DFT-PBE predicts that AlB2-type LuB2 has a unit-cell parameter a of 3.237 Å and a unit-cell parameter c of 3.706 Å. When LuB2 (P6/mmm) is measured, a = 3.246, c = 3.704 Å (hexagonal). DFT-PBE gives ZrCuCsS3 (Cmcm, No. 63) a V/N of 24.5 A^3/atom. PBE+D3 predicts that CsCl-type OsTi has an E_f of -0.73 eV/atom. DFT-PBE gives Co2FeSi (Fm-3m) a net spin moment of 1.38 μ_B/atom. When Co2FeSi (Fm-3m) is measured, the saturation moment per atom is 1.48 μB (full Heusler). DFT-PBEsol gives HgIn2S4 (Fd-3m) a unit-cell parameter a of 10.875 Å. Measurements on it find a = 10.83 Å (spinel). revPBE+D3 gives chalcopyrite GaCuS2 (remark: without LO-TO splitting) a highest optical phonon frequency at Γ of 371 cm⁻¹. In experiments on it, the highest zone-centre phonon is 372 cm⁻¹ (chalcopyrite, Raman spectroscopy). r2SCAN+D3 gives V2CaO6 (C2/m, No. 12) a unit-cell parameter a of 9.812 Å, a unit cell dimension b of 3.630 Å, a unit-cell parameter c of 7.099 Å and a lattice angle β of 104.69 deg. Experiment gives V2CaO6 (C2/m) a = 10.063, b = 3.674, c = 7.04 Å (powder, synchrotron X-ray diffraction, on the paper's own axes). SCAN gives hexagonal Pd2Si an E_f of -0.76 eV/atom. Experimentally, Pd2Si (P-62m) has a formation enthalpy of -240 kJ/mol (298 K). DFT-r2SCAN predicts that scheelite-type MoBaO4 (I4_1/a, No. 88) has a V/N of 16.9 A^3/atom. Experiment gives it a volume of 16.67 Å³/atom (298 K, diffraction). r2SCANh predicts that Laves phase Bi2Cs has an E_f of -0.33 eV/atom. G0W0 and the Bethe-Salpeter equation, for the lowest exciton, which may be dark or indirect gives SnMgSrSe4 (Fdd2, No. 43) (using the r2SCAN-rVV10 relaxed structure) (remark: only a floor, since the binding energy is only a ceiling) a calculated optical band gap energy of 3.15 eV. As measured, SnMgSrSe4 (orthorhombic) has a band gap of 1.8 eV. B3LYP gives zero-dimensional perovskite Cs4PbBr6 (R-3c) an E_f of -1.79 eV/atom. r2SCAN+D3 predicts that Cu2MnAl Heusler alloy (Fm-3m) has a spin contribution to the Mn magnetic moment of 3.69 μ_B. As measured, it has an ordered moment of 3.7 μB (for Mn, 77 K, neutron diffraction). r2SCANh predicts that rock-salt KBr (Fm-3m, No. 225) has a unit-cell parameter a of 6.609 Å. Experimentally, it has a = 6.57 Å (cubic). optB86b-vdW predicts that Eu (Im-3m, No. 229) has a K_0 of 17 GPa. As measured, Eu (bcc, Im-3m) has a bulk modulus of 8.3 GPa (300 K). r2SCAN+D4 predicts that B20 CoSi (P213) has an orientation-averaged shear modulus G of 137 GPa, an aggregate Young's modulus of 348 GPa, a ν_iso of 0.272, a C11 of 432 GPa, a C12 of 164 GPa and a C13 of 164 GPa. In the lab, it shows a C11 of 345.3 GPa (single crystal, 300 K) and a C12 of 131.3 GPa (single crystal, 300 K).